Computed values

HISS+SOC predicts that Sr₂ScPO₆ [Fm-3m] has a calculated energy gap of 6.59 eV. HISS+SOC gives Hf2ZrGa3Al6 [Fmmm] (at 6 GPa) a calculated energy gap of 0.00 eV. DFT-PBEsol predicts that Sr₂SnO₄ (strontium tin oxide) [P2₁/m] (on the lattice of Sr2GeO4) has a calculated energy gap of 2.77 eV. Experimentally, unstrained Sr2SnO4 (Cmce) has an optical gap of 4.6 eV (roughly, at an unstated temperature, by optical absorption). DFT-PBEsol gives Ti₂NbIn intermetallic [Fm-3m] a calculated energy gap of 0.00 eV.